First-principles data

Cs4Zn2SnSi (Amm2) by DFT-r2SCAN → heat of formation -0.2 eV per atom
Ir4NiPd3Si4 (I-42m) by PET-OMat-S (machine-learned potential) → mean atomic volume 14 Å^3/atom
Ca3NF3 (P21/m) by DFT-PBEsol (remark: doubtful) → orientationally averaged effective hole mass (harmonic average) 1.661 m0
BaCaTe2 (P4/mmm) by DFT-PBEsol → mean atomic volume 37 Å^3/atom
CsK2P (Fm-3m) by DFT-PBEsol (remark: without LO-TO splitting) → top zone-centre optical mode 124 cm-1
YIn (R-3m) by PET-OMAD-S (machine-learned potential) → mean atomic volume 25 Å^3/atom; vs experimental value: YIn (Pm-3m): volume = 27.65 Å³/atom (diffraction)
NiAs-type PtSn (P63/mmc), -0.8% biaxial strain in the (11-20) plane by DFT-HSE06 → minimum optical phonon frequency ω_min at the Γ point (imaginary modes negative) 76.98 cm-1
SiSb2Se4 (R-3m) by MS-B86bl (remark: doubtful: the gap is so narrow that the bands may be crossed or inverted) → calculated minimum direct band gap 0.106 eV
MgZn2Se3 (P6_3mc) by DFT-PBEsol → orientationally averaged effective hole mass (harmonic average) 0.312 m0, shear modulus (VRH average) 21.53 GPa, Young's modulus E in the Hill approximation 57.44 GPa, elastic stiffness c11 88.94 GPa, elastic stiffness c12 44.90 GPa
Hg2Zn3S4Se (R3m) by PET-OMAD-S (machine-learned potential) → heat of formation -0.5 eV per atom
AlB2-type TaB2 by DFT-HSE06 → mean atomic volume 9 Å^3/atom; vs experimental value: volume = 8.93 Å³/atom (diffraction)
Al3PAs2 (P3m1) by DFT (LDA) → orientationally averaged effective hole mass (harmonic average) 0.278 m0
NbRuIrCo (Pmmm) by DFT (LDA) → mean density of states in a window of roughly ±0.2 eV centred on EF 0.830 states/eV per atom, ⟨vF⟩ 4.230 10⁵ m/s
SrCuGe (P63/mmc), +0.8% biaxial strain in the (11-20) plane by DFT-r2SCAN → (11-20) out-of-plane strain -0.602 %
ZrTi2AgN (P4/mmm) by r²SCAN+D3(BJ)+SOC → mean density of states in a window of roughly ±0.4 eV centred on EF 0.730 states/eV per atom
Cd3PbTe4 (Pmm2), in the Cd3HgTe4 lattice by DFT-HSE06 → calculated band gap 1.6 eV
MoSi2C3 (P3m1) by PET-OMat-S (machine-learned potential) (remark: without LO-TO splitting) → top zone-centre optical mode 800 cm-1
cubic SrFeO3 by r²SCAN+rVV10 → mean density of states in a window of roughly ±0.2 eV centred on EF 0.167 states/eV per atom, spin polarization ratio near the Fermi energy 13.70 %, max. atomic spin moment ms 3.353 μ_B; vs experimental value: ordered moment = 2.7 μB (perovskite, for Fe, 77 K, helical spin structure)
NbMo2CN2 (Amm2) by DFT-PBEsol → heat of formation -0.7 eV per atom
VSe2 (P6_3mc) by r²SCAN+D3(BJ) (remark: doubtful) → mean atomic volume 21 Å^3/atom
CaNa2SiSTe3 (Cm) by DFT-r2SCAN → minimum optical phonon frequency ω_min at the Γ point (imaginary modes negative) 47.81 cm-1, direction-averaged optical dielectric constant 5.696, n∞ (orientational average) 2.386
InGa3N4 (P-4m2), +0.75% axial strain in the [100] direction by DFT-PBEsol → energy difference ΔE with respect to the unstrained lattice 0.427 meV per atom, uniaxial normal stress (compression negative) 1.752 GPa
CdHgZn2S4 (P-42m), +5.4% shear strain between [110] and [001] by DFT-r2SCAN → energy difference ΔE with respect to the unstrained lattice 6.629 meV per atom, shearing stress 1.761 GPa
Ag2InGaSeTe3 (P1) by DFT-HSE06 → a 6.336 Å, lattice parameter b 6.397 Å, unit cell dimension c 7.551 Å, mass per unit volume 5.772 g cm⁻³, average distance from each atom to its closest neighbor 2.603 Å, shortest center-to-vertex distance in the Ga coordination polyhedron 2.448 Å